Compound, Symmetry, Case, Theory, Remark, Result, measured
Ta2WMoP4, Pmm2, -, DFT (PBEsol), -, density of states within about 0.2 eV of the Fermi energy 0.379 states/eV per atom; Hill shear modulus 141.1 GPa; Hill Young's modulus EH 351.4 GPa; Poisson's ratio νH in the Hill approximation 0.246; vL (polycrystal) 6.248 km s⁻¹; transverse sound velocity vt of the polycrystalline aggregate 3.628 km s⁻¹, -
Ir2AuZn3, "Cmmm, orthorhombic", -, r2SCAN meta-GGA, -, atomic volume 14.1 Å³ per atom, -
Ni6Ge2Si, "P-62m, hexagonal", -, DFT (PBEsol), -, atomic volume 11.3 Å³ per atom, -
AlGeS2, "R-3m, rhombohedral", lattice parameters set to AlSnS2 values, DFT (PBEsol), "doubtful: the average over energy may be far from the value at the Fermi level itself, and can even change the other way", density of states within about 0.2 eV of the Fermi energy 0.368 states/eV per atom, -
SrMgZn2H8, Cmmm, -, DFT (PBEsol), doubtful: the gap is so narrow that the bands may be inverted, effective mass of electrons 0.27 m₀, -
ordered Hf0.5Zr0.5Mo2, "F-43m, cubic", -, r2SCAN meta-GGA, -, ΔEf -0.15 eV/atom, -
NbAs (niobium arsenide), "I4_1md, tetragonal", (100) plane strained biaxially by -1.2%, TASK, -, theoretical energy band gap 0.00 eV, "unstrained NbAs (I41md): band gap 0 eV (metallic, no gap)"
SrCdCu4O6, "Pmm2, orthorhombic", "biaxially strained by +3.6% in the (001) plane, cell otherwise fixed", MACE-MPA-0 (machine-learned potential), -, energy relative to the unstrained structure 27.60 meV/atom; average in-plane stress (tensile positive) 8.909 GPa, -
InGaAl2Sb2As2, "Cm, monoclinic", -, r2SCAN meta-GGA, -, ΔEf -0.35 eV/atom, -
GaGeSbSe4, "R3m, rhombohedral", -, DFT-LDA, -, density of states within about 0.2 eV of the Fermi energy 0.200 states/eV per atom, -
SO3 (sulfur trioxide), "P2_1/c, monoclinic", (001) plane strained biaxially by +0.75%, r2SCAN+rVV10, -, atomic volume 12.8 Å³ per atom, unstrained SO3 (P21/c): volume 13.78 Å³/atom (diffraction)
GaAlN2, R-3m, +4.5% shear strain between [0001] and [1-100], PBEsol on HSE06 bands + SOC, -, "300 K electron mobility averaged over x, y and z 468.6 cm2/V·s; isotropically averaged hole mobility (T = 300 K) 46.06 cm2/V·s", "Al0.5Ga0.5N (alloy, P63mc): electron mobility 74 cm²/(V s) (film, 4.4e+18 carriers per cm³, n-type, Si-In co-doped); Al0.5Ga0.5N (alloy, wurtzite, P63mc): hole mobility 2.7 cm²/(V s) (film, 2.2e+17 carriers per cm³, p-type, Mg-doped, on AlN/sapphire template)"